Simulation summary

Calculations on Rb2Cu2Ti2PN3 (Fmm2, No. 42) with PBEsol yield an average distance between P and its 4 nearest neighbours of 2.351 Å.

With PBE, we obtain for the (100) surface of Pb2SnTiO6 (I4/m) (11.4 Å film) an ionization potential of 5.9 eV.

Calculations on the (010) surface of PdNiSi2 (P21/m) (3.4 Å film) with PBE yield a work function φ of 4.6 eV.

Calculations on ordered Sn0.75Si0.25 (P-4m2, No. 115) with optB88-vdW yield an atomic volume of 32 Å3/atom.

Calculations on the (100) surface of HfCoNiSi2 (I-4m2) (5.5 Å film) with PBE yield a work function φ of 4.6 eV.

Calculations on a sheet of VCr2Se2Te4 with PBEsol yield a density of states within about 0.4 eV of the Fermi energy of 0.639 states/eV per atom, a spin polarization near the Fermi level of 2.11 % and a largest on-site spin moment of 2.240 μB.

Calculations on Hf2ZrC3(010) surface (Immm, No. 71) (film 6.9 angstroms in thickness) with PBEsol yield a γ_surf of 2.0 J/m².

With PBEsol, we obtain for bct indium metal(101) surface (film 10.8 angstroms in thickness) a work function φ of 3.8 eV. Experimentally, In (I4/mmm) has a work function of 4.2 eV (clean surface in vacuum).

Calculations on polar orthorhombic hafnium(IV) oxide(100) surface (Pca2_1, No. 29) (film 7.9 angstroms in thickness) with PBE0@PBE yield a calculated minimum direct band gap of 6.618 eV. When bulk HfO2 (monoclinic, P21/c) is measured, the smallest direct gap is 5.61 eV (powder, 300 K, diffuse reflectance).

Calculations on the (11-20) surface of CdZnO2 (R3m) (6.9 Å film) with PBE yield an average nearest-neighbor distance of 1.987 Å, a slab thickness between the outermost nuclei of 5.527 Å and a shortest interatomic distance of 1.884 Å.

Calculations on neutral V_Nb in ordered Ta0.75Nb0.25C (I4/mmm, No. 139) (32-atom cell, μi = μi(pure element)) with PBE (remark: doubtful: it includes the strain energy of another functional's geometry) yield a defect formation enthalpy ΔHf of 4.2 eV.

With HSE06@PBE, we obtain for an isolated sheet of HfSSe (P3m1, No. 156) (N = 2 layers) an EA of 4.7 eV.